Computed values

Calculations on Th2NAsO [P3m1] (+1.5% biaxial strain in the (0001) plane) with r²SCAN+D3(BJ)-ATM yield an ε_s of 26. With GGA-PBEsol, we obtain for SrSc2O4 [P2_1/m] a V/N of 14 A^3/atom. Calculations on CaO [F-43m] with rigid-ion Morse (force field) yield a V/N of 19 A^3/atom. Measurements on CaO (Fm-3m) find a volume of 13.97 Å³/atom (293 K, diffraction). With MN15, we obtain for Sr4TeSe3 [R-3m] a calculated bandgap of 3.6 eV. With PET-MAD-S 1.6 (machine-learned potential), we obtain for Cd2Zn3S3Se2 [R3m] an isotropic shear modulus μ (Hill approximation) of 22.77 GPa, a VRH-averaged elastic modulus E of 60.71 GPa, an elastic stiffness constant C11 of 88.96 GPa, an elastic stiffness constant C12 of 44.51 GPa, an elastic stiffness constant C13 of 41.02 GPa and an elastic stiffness constant C33 of 119.1 GPa. With GGA-PBEsol, we obtain for MgTiCu4 [Cmmm] (on the lattice of MgTiAu4) a calculated bandgap of 0.0 eV. Calculations on Nb2GeC MAX phase [P6_3/mmc] with r²SCAN yield a V/N of 14 A^3/atom. With evGW@r²SCAN, we obtain for Mg3ZnO4 [Cmmm] (+2% biaxial strain in the (001) plane) a calculated min. direct gap of 6.661 eV. Calculations on SrZnO2 [R-3m] (at 3 GPa) with HSE yield a length of lattice vector a of 3.739 angstrom, a lattice constant c of 17.89 angstrom, a mass per unit volume of 4.255 g/cm^3, a ⟨d_NN⟩ of 1.926 angstrom, a shortest Zn–X distance (X in the first shell) of 1.737 angstrom and a largest Zn–ligand distance in the first coordination shell of 1.737 angstrom. With PET-OMAD-S (machine-learned potential), we obtain for rhombohedral LaAlO3 [R-3c] (-0.8% uniaxial strain along [0001]) an E_strain of 0.841 meV/atom and a longitudinal stress in uniaxial tension (+) or compression (−) of -3.206 GPa. Calculations on Ba5Sb2OTe [P4/mmm] with HSE yield a V/N of 39 A^3/atom. With RPA@r²SCAN, we obtain for KBiSTe [R3m] a formation energy of -0.8 eV/atom.